Simulation summary

LDA run on ordered Ti2In0.5Al0.5C (P-6m2), Zn substituting for Al, substituted fraction x = 1/4 finished: substitutional energy = 0.77 eV
PBE run on HfGeSi4N8 (Pm) (remark: doubtful) finished: formation energy from the elements = -0.89 eV/atom
MACE-MPA-0 (machine-learned potential) run on InAlBN3 (Cm) finished: GH = 58.18 GPa, polycrystalline Young's modulus (Hill) = 153.9 GPa
PBE run on ordered CdTe0.25Se0.75 (P6_3mc) (remark: doubtful: it includes the strain energy of another functional's geometry) finished: formation energy from the elements = -0.56 eV/atom
revPBE run on NaCl (1 1 0), film 7.9 angstroms in thickness (remark: doubtful: it includes the strain energy of another functional's geometry) finished: surface energy σ = 0.23 J m-2; vs lab value: NaCl (Fm-3m): surface energy 0.3 J/m² (single crystal)
r²SCAN+D3(BJ) run on CaMgHf2P4 (P4/mmm), neutral Mg-on-Hf antisite, 64-atom cell, chemical potentials of the pure elements finished: defect formation enthalpy ΔHf = 2.38 eV
PBEsol run on TiSi (Fm-3m) (remark: doubtful: it includes the strain energy of another functional's geometry) finished: formation energy from the elements = -0.48 eV/atom; vs lab value: TiSi (Pnma): formation enthalpy -39.2 kcal/mol (298 K)
PBE run on VMoN2 (P-3m1), Ti substituting for Mo (site 2 of 2), substituted fraction x = 1/8 finished: cell length a = 5.621 Å, lattice constant c = 5.485 Å, mean distance between the dopant and its 6 nearest neighbours = 2.091 Å, volume change per atom = -0.311 %
PBE+D3(BJ) run on ordered NbWS0.5Se3.5 (Pm), Br substituting for Se (site 7 of 7), substituted fraction x = 1/14 finished: cell length a = 5.766 Å, b lattice parameter = 3.330 Å, lattice constant c = 12.68 Å, mean distance between the dopant and its 3 nearest neighbours = 2.660 Å, volume change per atom = 0.474 %
PET-OMat-S (machine-learned potential) run on ordered Zr0.75Ti0.25CoSb (P-43m) finished: formation energy from the elements = -0.72 eV/atom
r²SCAN+rVV10 run on ordered WSe1.5Te0.5 (Cm), Cr substituting for W (site 1 of 3), substituted fraction x = 1/8 (remark: doubtful) finished: computed maximum bandgap in the neighbourhood of the Fermi energy = 0.580 eV, computed E_gap (HOMO-LUMO) = 0.580 eV
PBEsol run on Sr2MgB2S6 (C2/m), P substituting for S (3-fold site), substituted fraction x = 1/18 finished: substitutional energy = 2.31 eV
PBE run on NiCu2Al (11-20) (P3m1), film 6.7 angstroms in thickness finished: surface energy σ = 1.45 J m-2
PBE run on rock-salt ZrC (Fm-3m), (110) surface, 11.6 Å film finished: N(E) within ~0.2 eV of EF = 0.351 states/eV per atom
PBE0@PBE run on AlOCl (Pmmn), F substituting for O, substituted fraction x = 1/8 finished: computed maximum bandgap in the neighbourhood of the Fermi energy = 3.460 eV, computed E_gap (HOMO-LUMO) = 2.779 eV, total magnetization of the cell = 1 μB, maximum spin magnetic moment on a single atom = 0.110 μB
PBEsol run on PdSn4 (Ccce) finished: formation energy from the elements = -0.29 eV/atom; vs lab value: formation enthalpy -135 kJ/mol
PBE run on cubic NbC finished: N(E) within ~0.2 eV of EF = 0.361 states/eV per atom, Fermi-surface average of vF = 8.155 10⁵ m/s
LDA run on HfWCN (P31m) finished: N(E) within ~0.4 eV of EF = 0.370 states/eV per atom, energy relative to the composition-weighted average of HfWN2 and HfWC2 in their P-6m2 forms = -81.17 meV/atom
LDA run on AuCu2 (11-20) (P-3m1), film 4.1 angstroms in thickness finished: work function Φ = 5.04 eV
PBE run on InGaNAs (11-20) (R3m), film 7.6 angstroms in thickness finished: surface energy σ = 0.52 J m-2
revPBE run on ordered Na0.5Li0.5Se0.25S0.75 (P3m1) finished: formation energy from the elements = -0.88 eV/atom
PW91 run on ordered CaGeSe1.5Te1.5 (0 1 0) (Cm), film 7.2 angstroms in thickness (remark: doubtful: it includes the strain energy of another functional's geometry) finished: surface energy σ = 0.19 J m-2
PBEsol run on MoP4 (0 0 1) (C2/c), film 10.8 angstroms in thickness finished: average nearest-neighbor distance ⟨dNN⟩ = 2.221 Å, slab thickness between the outermost nuclei = 9.115 Å, min. internuclear distance = 2.182 Å
HSE06@PBE run on Cs2ZrI6 (Fm-3m), (111) surface, 6.7 Å film finished: ionization energy = 6.28 eV
r2SCAN run on ordered In0.5Al0.5P0.25As0.75 (R3m) finished: computed maximum bandgap in the neighbourhood of the Fermi energy = 1.435 eV, computed E_gap (HOMO-LUMO) = 1.435 eV
HSEsol run on MnFeP2Te6, sheet finished: maximum spin magnetic moment on a single atom = 4.130 μB
Stillinger-Weber (force field) run on CdZn2Te2Se (P3m1) finished: atomic volume = 28.0 A^3/atom
SevenNet-l3i5+D3(BJ) (machine-learned potential) run on B20 CoSi, neutral interstitial C atom, supercell of 32 atoms, under cobalt-rich conditions finished: defect formation enthalpy ΔHf = 3.18 eV
PBEsol run on TiMoN (1 1 0) (Imma), film 5.9 angstroms in thickness finished: N(E) within ~0.2 eV of EF = 0.797 states/eV per atom
r²SCAN0 run on wurtzite InN (P63mc) finished: computed lowest direct band-gap energy E_dir = 1.394 eV; vs lab value: band gap 0.7 eV (approximate)
PBE0@PBE run on r-BN (R3m), sheet, 5 layers finished: computed lowest direct band-gap energy E_dir = 6.254 eV; vs lab value: BN (hexagonal (h-BN), P63/mmc): smallest direct gap 6.45 eV (film, doped, 300 K, photocurrent excitation spectroscopy)
LDA run on NiCuAl2 (P4/mmm), (110) surface, 4.1 Å film finished: N(E) within ~0.2 eV of EF = 0.347 states/eV per atom